DFT results

Compound, Symmetry, Case, Method, Remark, Result, measured
Tl3MnFeTe4, "P1, No. 1", -, r²SCAN, -, mass per unit volume 6.52 g/cm^3; E_coh per atom 2.91 eV/atom, -
Rb2CuCl4·2H2O, "P42/mnm, No. 136", -, r2SCAN+rVV10, -, theoretical electronic band gap 1.52 eV, -
LiCo2O4, "P2/m, No. 10", -, r2SCAN+U, -, E_form -1.36 eV/atom, -
TlMnO(OH)3, C2, -, r2SCAN+rVV10, -, E_form -1.31 eV/atom, -
Ba4Nb2WO12, "R3m, No. 160", -, r²SCAN, -, E_form -3.10 eV/atom, -
Cs2S, "P42/mnm, No. 136", -, r2SCAN+rVV10, -, E_form -1.12 eV/atom, Cs2S (Pnma): formation enthalpy -360 kJ/mol (298 K)
Na2FeBr4, "Cmmm, No. 65", -, r2SCAN+U, -, E_form -1.38 eV/atom, -
CsIF4, "I4/mcm, No. 140", -, HSE06, -, E_form -1.96 eV/atom, -
Ag2PdCl4, Cmce, -, HSE06, -, atomic volume 24.7 Å³ per atom, volume 23.43 Å³/atom (diffraction)
MnSbO3(OH), "P21, No. 4", -, r²SCAN, -, magnetic moment 0.00 μB/atom, -
Tl2AgCuF6, "Fm-3m, No. 225", -, r2SCANh, -, magnetic moment 0.00 μB/atom, -
Cs2U2O7, "C2/m, No. 12", -, r2SCAN+U, -, E_form -2.98 eV/atom, "formation enthalpy -3220.1 kJ/mol (single crystal, 298.15 K, recalculated with revised auxiliary data, solution calorimetry)"
RbYO2, "R-3m, No. 166", -, r²SCAN, -, atomic volume 17.1 Å³ per atom, -
KFeO2, "Pna21, No. 33", -, r2SCAN+U, -, mass per unit volume 3.28 g/cm^3, -
MnFe5O8, C2/m, -, r2SCAN+U, -, magnetic moment 0.64 μB/atom, "Mn0.5Fe2.5O4 (alloy, spinel, Fd-3m): saturation moment per atom 0.643 μB"
As4O9, "R-3m, No. 166", -, r2SCANh, -, atomic volume 11.4 Å³ per atom, -
H6Si2O, "I41md, No. 109", -, PBE, -, mass per unit volume 0.72 g/cm^3; E_hull (compound itself excluded from the hull) 56 meV atom⁻¹; E_coh per atom 3.28 eV/atom, -
FeCO3, "C2/c, No. 15", -, r2SCAN+U, -, max. AM spin splitting 0.11 eV; mean altermagnetic band splitting 0.025 eV; altermagnetic (AM) stabilisation energy ΔE = min(E_non-AM) − min(EAM) 2.0 meV per magnetic atom, -
Zr4CrSi3, I4/mcm, -, PBE, -, magnetic moment 0.00 μB/atom, -
Fe3O4, "C2/m, No. 12", -, r2SCAN+U, -, mass per unit volume 5.11 g/cm^3; E_hull (compound itself excluded from the hull) 77 meV atom⁻¹, "Fe3O4 (magnetite, Fd-3m): density 5.175 g/cm³"
Pt5Ga3, "Cmmm, No. 65", -, PBE, -, shear modulus 45.3 GPa; elastic modulus 126 GPa, -
beta-TeI, -, -, HSE06, -, theoretical minimum vertical gap between the valence and conduction bands 1.40 eV, "TeI (P-1): band gap 1.1 eV (300 K, thermal activation)"
K2Cr3F9, "Cmmm, No. 65", -, r2SCAN+U, -, mass per unit volume 3.38 g/cm^3; electronic density of states at the Fermi level N(EF) 0.10 per eV per atom, -
LiNbVF6, "P42nm, No. 102", -, r2SCAN+U, -, atomic volume 12.2 Å³ per atom, -
Sr3Os2Tc2O12, "R32, No. 155", transition: Néel, r2SCAN linear response, -, Weiss constant θ from linear-response Jij -832 K; magnon bandwidth from linear-response theory 330 meV; magnon velocity vm calculated by the linear-response method 89.6 km s⁻¹, -
BaSc2Ac2O7, "I4/mmm, No. 139", -, PBE, -, mass per unit volume 7.16 g/cm^3; E_coh per atom 6.62 eV/atom, -
Li10Sm2Zn3, I4/mmm, -, r²SCAN, 4f moments left out, magnetic moment 0.00 μB/atom, -
VO2, "Pmn21, No. 31", -, "r2SCAN+U fit to orders, Monte Carlo", -, Curie point from a fit to magnetic orderings 114 K, -
Cd6RhCl3, R-3c, -, r2SCAN+rVV10, -, magnetic moment 0.00 μB/atom, -
Sr(OH)2·H2O, "Pc, No. 7", -, "r2SCAN, of the electrons alone", -, refractive index (RI) 1.610; refractive index anisotropy (Δn) 0.055, -
BeNiCo3O8, "R3m, No. 160", -, r2SCAN+U, -, E_form -1.26 eV/atom, -
C2H5OCl, "P21, No. 4", -, r2SCAN+D4, -, theoretical electronic band gap 3.40 eV, -